Computed values

At the DFT-r2SCAN level, Cs2RbBi3Te2SSe3 (P1) shows an atomic volume of 35.5 Å³/atom.
According to EAM (force field), TaPd (P4/nmm) (under uniaxial strain of -1.6% in the [100] direction) has a minimum optical phonon frequency ω_min at the Γ point (imaginary modes negative) of 112.5 cm⁻¹.
According to BEEF-vdW, AuZnAl4 (I41/amd) has a DOS within ~0.4 eV of EF of 0.266 states/eV per atom.
At the DFT-PBEsol level, Rb2Pd3Se4 (Fmmm) (remark: doubtful) shows a low-frequency dielectric constant of 11.6.
At the DFT-r2SCAN level, spinel Mg2GeO4 shows a largest normal-mode wavenumber at the simulation cell's Brillouin-zone center of 770.6 cm⁻¹.
At the PET-MAD-S 1.6 (machine-learned potential) level, Ti3Pd (I4/mmm) shows an atomic volume of 16.2 Å³/atom.
At the DFT-PBEsol level, Ru2CoAl4 (R-3m) (under uniaxial strain of +1% in the [11-20] direction) (remark: without LO-TO splitting) shows an ω_max(Γ) of 354 cm⁻¹.
According to DFT-PBEsol, RbKS (Pnma) has a formation enthalpy of -1.07 eV per atom.
At the MACE-MPA-0 (machine-learned potential) level, Cs2CaCl2I2 (I4/mmm) (+3% uniaxial strain along [100]) shows an atomic volume of 42.9 Å³/atom.
According to MACE-MPA-0 (machine-learned potential), Mg4ZnS4Se (R3m) (remark: without LO-TO splitting) has an ω_max(Γ) of 392 cm⁻¹.
At the PET-OMat-S+D3(BJ) (machine-learned potential) level, HfZr2S4Se2 (P-3m1) shows a polycrystalline shear modulus in the Voigt-Reuss-Hill approximation of 27.78 GPa, a Hill-averaged Young's modulus of 67.97 GPa, an elastic tensor component C11 of 127.6 GPa, an elastic tensor component C12 of 31.43 GPa, an elastic tensor component C13 of 10.17 GPa and an elastic tensor component C33 of 52.04 GPa.
According to MS-PBEl, ZnCu3 (Fm-3m) has an atomic volume of 11.9 Å³/atom.
At the DFT-r2SCAN level, Cu3Si (I4/mmm) shows an atomic volume of 11.6 Å³/atom.
According to rSCAN, In4NP2As (Pmm2) (remark: doubtful: it includes the strain energy of another functional's geometry) has a formation enthalpy of -0.22 eV per atom.
At the rSCAN level, Hf2TaIn (P4/mmm) shows a formation enthalpy of -0.14 eV per atom.
According to DFT-r2SCAN, Na2Pt2P2S7O (Cm) has a hole effective mass mh* harmonically averaged over directions of 1.739 m_e and a largest normal-mode wavenumber at the simulation cell's Brillouin-zone center of 981.7 cm⁻¹.
At the DFT-PBEsol level, Mg4STe3 (Cm) ((001) biaxial strain, ε∥ = +2%, ε⊥ = 0) shows a low-frequency dielectric constant of 8.3.
According to DFT-PBEsol, ZnNiP (F-43m) has a formation enthalpy of -0.21 eV per atom.
According to DFT-PBEsol, BaMnSnSb (Cmcm) has a DOS within ~0.4 eV of EF of 0.600 states/eV per atom, a spin polarisation in the vicinity of the Fermi level of -16.02 % and a largest on-site spin moment of 3.005 μ_B.
According to DFT-r2SCAN, BeZn3SeTe3 (Cm) (remark: without LO-TO splitting) has an ω_max(Γ) of 434 cm⁻¹.
According to DFT-PBEsol, Ta3NbN2 (P3m1) has a minimum optical phonon frequency ω_min at the Γ point (imaginary modes negative) of 65.56 cm⁻¹, a 300 K lattice-scattering resistivity in the basal plane of 16.66 μΩ·cm, a c-axis electron-phonon resistivity at room temperature of 12.43 μΩ·cm, a λep of 0.527 and an electronic mean free path at room temperature of 7.055 nm.
According to DFT-r2SCAN, CsLaS2 (R-3m) (remark: without LO-TO splitting) has an ω_max(Γ) of 243 cm⁻¹.
At the DFT (LDA) level, w-BN ((11-20) biaxial strain, ε∥ = +1%, ε⊥ = 0) shows a calculated smallest valence-to-conduction band gap at the same k-point of 8.023 eV. When BN (hexagonal (layered), P63/mmc) is measured, the smallest direct gap is 6.42 eV (film, 300 K, photocurrent excitation spectroscopy).
According to DFT-r2SCAN, Nb3WMo4 (P4/mmm) has a 300 K lattice-scattering resistivity in the basal plane of 4.575 μΩ·cm, a c-axis electron-phonon resistivity at room temperature of 6.318 μΩ·cm, a λep of 0.271 and an electronic mean free path at room temperature of 16.27 nm.
At the M06-SX level, Bi2O3 (P-421c) shows a calculated E_gap of 3.07 eV. Experimentally, it has a band gap of 2.58 eV (β, indirect).
According to DFT-r2SCAN, CaMgZn (I4mm) (using the CaMgCu cell parameters) has a ρλ perpendicular to the c-axis of 12.98 10⁻¹⁶ Ω m² and a (ρλ)_c of 11.46 10⁻¹⁶ Ω m².
According to DFT (LDA), Cd2Zn4S3Se3 (P3m1) (+1% biaxial strain in the (10-10) plane) has an energy relative to the unstrained structure of 1.443 meV/atom and a mean biaxial stress (tension positive) of 1.169 GPa.
According to DFT-PBEsol, layered hexagonal MgMoN2 has a formation enthalpy of -1.04 eV per atom.
At the DFT-HSE06 level, La2Al3Ge (Pmm2) (remark: doubtful) shows a DOS within ~0.2 eV of EF of 0.321 states/eV per atom.
According to DFT-HSE06, LaTaO4 (C2/c) has a volumetric mass density of 7.724 g cm⁻³, an average nearest-neighbor distance of 1.979 Å, a cell parameter a of 7.225 Å, a b-axis lattice constant of 11.47 Å, a c of 5.142 Å and a lattice angle β of the conventional cell of 129.2 degrees.
According to MACE-MPA-0 (machine-learned potential), ZnHg4Se4Te (I-4m2) has a B0 of 41 GPa.
At the rVV10 level, N2Se3O2 (C2/c) (remark: doubtful) shows a cell parameter a of 16.15 Å.